Simulation summary

| compound | space group | case | method | remark | result | measured |
|---|---|---|---|---|---|---|
| Ca2Zn12Al5 | R-3m | - | LDA | - | atomic volume 16 Å3/atom | - |
| Cu2B2Se3S | C2 | - | r2SCAN | no self-trapped carrier was found | E_ST(h⁺) 0.00 eV | - |
| Y2P4O13 | C2/c | - | r2SCAN+rVV10 | - | G 49 GPa; Young's modulus (Y) 119 GPa | - |
| intermetallic FePt5Ga2 | Cmmm | - | r2SCAN | - | magnetization M 0.0 μB/atom | - |
| SrIn2Te2Se2 | F222 | - | r2SCAN+rVV10 | - | total (electronic + ionic) dielectric constant ε_0 for screening of a point charge 14.5 | - |
| La3FeO6 (lanthanum iron oxide) | Cmc21 | - | HSE06 | - | calculated band gap 4.3 eV | - |
| NbIrSi (niobium iridium silicide) | Pnma | (012) slab | r2SCAN | - | E_surf 2.6 J/m2 | - |
| MnCo3Si4 (manganese cobalt silicide) | R3 | (01-12) slab, slab: large | r2SCAN | - | DFT-r2SCAN H2O adsorption energy -0.67 eV | - |
| BaSr8Ca18O27 | R-3m | (01-12) surface | r2SCAN | - | E_surf 0.7 J/m2 | - |
| V3C (vanadium carbide) | Cmcm | spin polarisation off | r2SCAN | - | ρ 6.08 g cm⁻³; cohesive energy (E_coh) 5.75 eV atom⁻¹; DOS at the Fermi level 0.533 per eV per atom | - |
| TiFeSi (titanium iron silicide) | Pnma | - | r2SCAN | - | atomic volume 13 Å3/atom | TiFeSi (Ima2): volume 13.23 Å³/atom (diffraction) |
| Pd2Se (palladium selenide) | Pnma | (211) slab | r2SCAN | - | E_vac − E_F 5.1 eV | - |
| intermetallic Pr2PdZn16 | R3m | - | r2SCAN | - | enthalpy of formation -0.3 eV atom⁻¹ | - |
| Bi8NiAl7(BO3)16 | C2 | - | r2SCAN | - | enthalpy of formation -2.4 eV atom⁻¹ | - |
| NaCl-type ThAs | - | - | r2SCAN | - | G 51 GPa; Young's modulus (Y) 131 GPa | - |
| ZrGe2O6 | P-31m | - | HSEsol | - | magnetization M 0.0 μB/atom | - |